Simulation summary

Within DFT (LDA), wulfenite (lead molybdate) [I4_1/a] is found to have an electron effective mass of 0.88 electron masses. When BaF2 (Fm-3m) at ambient pressure is measured, the band gap is 10.6 eV. cubic BaF2 [Fm-3m] (at 4 GPa) was studied in HSE06@PBE, where its calculated band gap equals 9.17 eV. In3PAsSb [Imm2] was studied in PET-OMAD-S (machine-learned potential), where its elastic Debye temperature equals 221.0 K. TiNbRu2 [P4/mmm] was studied in PW91 (remark: doubtful: it includes the strain energy of another functional's geometry), where its formation energy equals -0.48 eV per atom. Within Stillinger-Weber (force field), zinc-blende ZnS [F-43m] (-1% uniaxial strain along [111]) is found to have an energy relative to the unstrained cell of 0.418 meV/atom and a uniaxial stress, positive in tension of -0.553 GPa. NiCuAl3 [P3m1] was studied in DFT (LDA), where its density of states within about 0.2 eV of the Fermi level equals 0.194 states/eV per atom. Within DFT-PBEsol, LuAu2 [I4/mmm] is found to have a bulk modulus of 127 GPa. Measurements on unstrained SiO2 (P42/mnm) find a = 4.179, c = 2.665 Å (powder). Measurements on unstrained SiO2 (stishovite, P42/mnm) find a density of 4.289 g/cm³. Within DFT-PBEsol, stishovite (silica) (+1% uniaxial strain along [110]) is found to have a lattice constant a of 4.219 Å, a lattice constant c of 2.672 Å, a density of 4.195 g/cm³, a mean distance to the nearest neighbour of 1.765 Å, a shortest distance from Si to its first shell of neighbours of 1.762 Å and a longest distance from Si to its first shell of neighbours of 1.838 Å. Within DFT-PBEsol, SnB3 [R-3m] is found to have a density of 5.295 g/cm³, a mean distance to the nearest neighbour of 1.895 Å, a lattice constant a of 6.640 Å, a lattice constant c of 7.448 Å and a mean distance from the B site to its 2 nearest neighbours of 1.758 Å. Within DFT-PBEsol, TaCuNiAl [P4mm] is found to have a volume of 13.2 Å³ per atom. When TaN (phase not stated) is measured, the bulk modulus is 288 GPa. tantalum nitride (TaN) [P6_3/mmc] was studied in PET-OMAD-S (machine-learned potential), where its bulk modulus equals 320 GPa. When unstrained LiI (Fm-3m) is measured, the volume is 27.00 Å³/atom (diffraction). lithium iodide (LiI) [Fm-3m] (+0.75% biaxial strain in the (001) plane) was studied in DFT-PBEsol, where its volume equals 26.0 Å³ per atom.